Calculated properties

Formula, Symmetry, Case, Theory, Remark, Result, measured
ordered Hg0.5Zn0.5Se, Pmn2_1, -, HISS, -, "theoretical direct gap Eg,dir 1.210 eV", -
TiAg2BeS4, I-42m, uniaxial [100] strain of -2%, r2SCAN+rVV10, -, theoretical band gap 1.13 eV, -
SiAsS, P-1, -, DD-r2SCANH, -, "theoretical direct gap Eg,dir 2.974 eV", -
InLu3S, Pm-3m, -, DFT (PBEsol), without LO-TO splitting, highest Γ-point phonon frequency 431 cm^-1, -
RuRhGa2, P4/mmm, -, PET-OMAD-S (machine-learned potential), without LO-TO splitting, highest Γ-point phonon frequency 256 cm^-1, -
4H-SiC, -, +3% [0001]/[1-100] shear strain, non-SCC DFTB (tight binding), -, strain-induced change in total energy 4.929 meV per atom; stress in shear 4.982 GPa, -
Al8YCa3, P3m1, -, r2SCAN meta-GGA, -, phonon-limited in-plane resistivity ρab at 300 K 23.75 μΩ-cm; phonon resistivity ρph parallel to c at T = 300 K 21.75 μΩ-cm; electron-phonon coupling constant λ 0.356; electronic mean free path at T = 300 K 7.940 nm, -
Pb2Sn2CGe3, Pmm2, -, DFT (PBEsol), -, density of states N(E) averaged over approximately EF ± 0.2 eV 0.200 states/eV per atom, -
YSr2, R-3m, -, DFT (PBEsol), -, theoretical band gap 0.00 eV, -
Rb2SeBr4, I4/mmm, "(110) plane strained biaxially by +2%, remaining dimensions unchanged", evGW0@r2SCAN, -, theoretical band gap 4.55 eV, -
BiZnSrNa, F-43m, -, rev-vdW-DF2, doubtful: the gap is so narrow that the bands may be inverted, me* 0.20 m_e, -
Sc2Te2S, C2/c, -, DFT-LDA, -, theoretical band gap 0.00 eV, -
Ag3CuRh, Cm, -, MACE-MPA-0 (machine-learned potential), -, mean atomic volume 16.1 Å3/atom, -
TlRbO2, R3m, -, r2SCAN meta-GGA, doubtful, reciprocal of the direction-averaged inverse hole effective mass 1.805 m_e, -
GaLuB2O6, R-3, -, DFT (PBEsol), -, me* 0.58 m_e, -
AlIn4As3Sb2, R3m, "(0001) plane strained biaxially by +1.5%, remaining dimensions unchanged", HSE06 hybrid DFT, -, theoretical band gap 0.00 eV, -
Pt5Ta, Cmmm, -, r2SCAN meta-GGA, -, density 20.59 g cm⁻³; ⟨dNN⟩ 2.738 Å; a 3.931 Å; lattice parameter b 11.84 Å; unit-cell parameter c 4.009 Å; mean bond length between the Pt site and its 12 nearest neighbours 2.808 Å, -
Al4CuIr, I422, -, r2SCAN meta-GGA, -, ρ(300 K) 19.1 μΩ-cm, -
ZnCdSSe, Pm, -, r2SCAN meta-GGA, -, a 6.625 Å; lattice parameter b 4.049 Å; unit-cell parameter c 7.134 Å; density 5.012 g cm⁻³; ⟨dNN⟩ 2.420 Å; interaxial angle β in the conventional cell 90.02 deg, -
Zn2PdZr3, P4/mmm, -, DFT (PBEsol), -, elastic tensor component C33 147.8 GPa; elastic tensor component C44 49.58 GPa; ħω_p (directional average) 3.649 eV; ωp (basal plane) 3.722 eV; intraband plasma frequency ωp (E ∥ c) 3.498 eV; direction-averaged ρλ 13.06 10⁻¹⁶ Ω m², -
InScCdO4, Imma, -, r2SCAN meta-GGA, -, avg. distance from Sc to its 6 NNs 2.129 Å, -
MnP-type VS, -, "biaxial ε∥ = -1%, (001) plane", r2SCAN meta-GGA, -, mean atomic volume 13.3 Å3/atom, unstrained VS (Pnma): volume 14.11 Å³/atom (diffraction)
zinc-blende ZnO, -, "biaxial ε∥ = -1.6%, (110) plane", r2SCAN0, -, "theoretical direct gap Eg,dir 3.384 eV", "unstrained ZnO (zinc blende, F-43m): band gap 3.27 eV"
rutile NbO2, P42/mnm, at 2.5 GPa, DFT (PBEsol), -, mean atomic volume 11.5 Å3/atom, NbO2 (I41/a) at ambient pressure: volume 11.68 Å³/atom (diffraction)
Hg5SSe4, R3m, -, PET-OMAD-S (machine-learned potential), -, lowest optical-branch frequency at the BZ center (negative for an imaginary mode) 15.94 cm^-1, -
Al3Zn3Cu3NiCo2, Cmm2, -, DFT (PBEsol), -, magnetic moment per atom 0.09 μ_B/atom, -
ordered CdSe0.5S0.5, P-4m2, 4:4 superlattice, r2SCAN meta-GGA, -, theoretical band gap 1.17 eV, -
Al2Ga2InP5, Imm2, -, PET-MAD-S 1.6 (machine-learned potential), -, polycrystalline shear modulus in the Voigt-Reuss-Hill approximation 44.10 GPa; Hill-averaged Young's modulus 110.9 GPa; ν_VRH 0.257; calculated Vickers hardness (empirical relation) 6.660 GPa; polycrystalline longitudinal sound velocity 6.124 km s⁻¹; polycrystalline transverse sound velocity 3.501 km s⁻¹, -
Ga2CuLiSeS3, P1, -, r2SCAN+rVV10, -, mean atomic volume 19.7 Å3/atom, -
Al3GaN3As, P3m1, -, r2SCAN meta-GGA, -, density of states N(E) averaged over approximately EF ± 0.2 eV 0.085 states/eV per atom, -
YBr3, C2/m, -, SCAN+rVV10, -, ΔEf -2.34 eV atom⁻¹, "YBr3 (R-3): formation enthalpy -845.6 kJ/mol (298 K, solution calorimetry in 4 N HX)"
MgBaO2, P3_121, -, rigid-ion Morse (force field), -, lowest optical-branch frequency at the BZ center (negative for an imaginary mode) 86.42 cm^-1, -